Calculations on Ba4Ge3S9Cl2 (space group P63) (on the r2SCAN+rVV10 structure) with r²SCANh yield a calculated E_g of 3.7 eV. When Ba4Ge3S9Cl2 (P63) is measured, the band gap is 2.91 eV (hexagonal).
Calculations on andradite garnet Fe₂Ca₃Si₃O₁₂ with hybrid DFT (HSE06) yield a calculated E_g of 4.0 eV.
With hybrid DFT (HSE06), we obtain for bowieite (Rh₂S₃) a calculated E_g of 1.2 eV. Measurements on it find a band gap of 0.8 eV (300 K, thermal activation).
Calculations on FeBr2 (space group P-3m1) with r²SCANh yield a calculated E_g of 2.5 eV.
With HSEsol, we obtain for rock-salt KBr (space group Fm-3m) a calculated E_g of 5.5 eV. Measurements on it find a band gap of 7.4 eV (rock salt, mostly low-temperature values).
Calculations on Rb₂In₂Te₆O₁₆ (space group P1̄) with DFT (PBEsol) yield a calculated E_g of 3.0 eV.
Calculations on PbCu2O2 (space group C2/c) (on the r2SCAN structure) with r²SCANh yield a calculated E_g of 1.5 eV. In experiments on PbCu2O2 (C2/c), the band gap is 1.7 eV (powder, optical measurement).
Calculations on K₂CuIn₃Se₆ (potassium copper indium selenide) (space group C2/c) (after r2SCAN+rVV10 structural relaxation) with LC-ωPBE yield a calculated E_g of 6.4 eV.
Calculations on B1 NaBr with hybrid DFT (HSE06) yield a calculated E_g of 5.3 eV. Experimentally, it has a band gap of 7.5 eV (NaCl structure, approximate value).
With B3LYP, we obtain for cubic double perovskite WZnBa₂O₆ a calculated E_g of 4.8 eV.
Calculations on YNaTe₄O₁₀ (space group P4₂/nbc) with SCAN yield a calculated E_g of 3.6 eV.
Calculations on Na₂Be₄B₄O₁₁ (space group P1) (at the r2SCAN geometry) with PBE0 yield a calculated E_g of 7.6 eV.
With revTPSS, we obtain for CoTiO3 (space group R-3) a calculated E_g of 1.1 eV. Experiment gives CoTiO3 (R-3) a band gap of 2.36 eV (powder, UV-vis absorption).
With TASK, we obtain for claudetite (As2O3) (space group P21/c) (on the r2SCAN+rVV10 structure) a calculated E_g of 5.0 eV. Experiment gives it a band gap of 4.0 eV (monoclinic).
Calculations on wurtz-stannite MgCu₂SiS₄ with r²SCAN0 yield a calculated E_g of 4.1 eV. In the lab, it shows an optical gap of 3.2 eV (at an unstated temperature, by diffuse reflectance).
Calculations on α-Al₂O₃ with r²SCANh yield a calculated E_g of 8.2 eV. As measured, Al2O3 (R-3c) has a band gap of 8.7 eV (α, single crystal).
With optB88-vdW, we obtain for K2Si2O5 (space group Cc) a calculated E_g of 4.4 eV.
With HSE06 with spin-orbit coupling, we obtain for Ru₂Ge₃ (ruthenium germanide) (space group P4̄c2) (at the r2SCAN geometry) a calculated E_g of 0.8 eV. When Ru2Ge3 (P-4c2) is measured, the band gap is 0.34 eV (tetragonal high-temperature phase, high-temperature phase, gap derived from resistivity, resistivity vs temperature).
With PBE+D3, we obtain for Sr-åkermanite (MgSr₂Si₂O₇) a calculated E_g of 4.7 eV. Experiment gives MgSr2Si2O7 (P-421m) an optical gap of 7.0 eV (roughly, between 10 K and room temperature, from the excitation spectra of Eu²⁺).
With HSE06 with spin-orbit coupling, we obtain for Hg₃Bi₂S₂Cl₈ (space group C2/m) (after r2SCAN+rVV10 structural relaxation) a calculated E_g of 3.4 eV. Experimentally, Hg3Bi2S2Cl8 (C2/m) has a band gap of 3.26 eV (optical measurement).
With an optimally tuned hybrid with spin-orbit coupling, we obtain for cadmoindite (In₂CdS₄) (at the r2SCAN geometry) a calculated E_g of 2.5 eV. Measurements on In2CdS4 (Fd-3m) find a band gap of 2.3 eV (spinel).
With B3LYP, we obtain for trigonal Te (space group P3121) (on the r2SCAN+rVV10 structure) a calculated E_g of 1.0 eV. As measured, Te (P3121) has a band gap of 0.33 eV (298 K).
Calculations on wurtz-kesterite SnZnLi₂Se₄ with BEEF-vdW yield a calculated E_g of 1.5 eV. In the lab, it shows a band gap of 1.87 eV (monoclinic).
With B3LYP, we obtain for LiCu3TiS4 (space group P-43m) (on the r2SCAN structure) a calculated E_g of 3.0 eV. Measurements on it find a band gap of 2.23 eV (powder, diffuse reflectance).
With PBEsol with ACBN0's U's, we obtain for h-MnYO₃ (space group P6₃cm) (using the r2SCAN+U-optimized structure) a calculated E_g of 1.0 eV. Experimentally, MnYO3 (P63cm) has an optical gap of 1.35 eV (powder, absorption edge).
Calculations on CsCdInTe₃ (cesium cadmium indium telluride) (space group C2/c) (after r2SCAN+rVV10 structural relaxation) with HSE06 with spin-orbit coupling yield a calculated E_g of 1.8 eV. Experimentally, it has a band gap of 1.78 eV (direct).
With PBE0, we obtain for scheelite-type GdLiF₄ a calculated E_g of 10.8 eV.
With r²SCANh, we obtain for beryllonite (BeNaPO₄) (space group P2₁/c) a calculated E_g of 7.5 eV.
With G₀W₀@PBE, we obtain for stibnite Sb2S3 (space group Pnma) (on the r2SCAN+rVV10 structure) a calculated E_g of 1.8 eV. As measured, it has a band gap of 1.7 eV (orthorhombic, 300 K).
With r²SCANh, we obtain for ZrSiO₄ (space group I4₁/amd) a calculated E_g of 6.2 eV. In experiments on it, the band gap is 6.5 eV (body-centred tetragonal, approximate experimental value).
Calculations on cubic TiSrO₃ with r²SCAN0 yield a calculated E_g of 4.5 eV. When it is measured, the band gap is 3.3 eV (cubic perovskite, indirect, approximate).
With r²SCANh, we obtain for ErPdBi intermetallic (space group F4̄3m) (remark: 4f levels left out) a calculated E_g of 0.3 eV.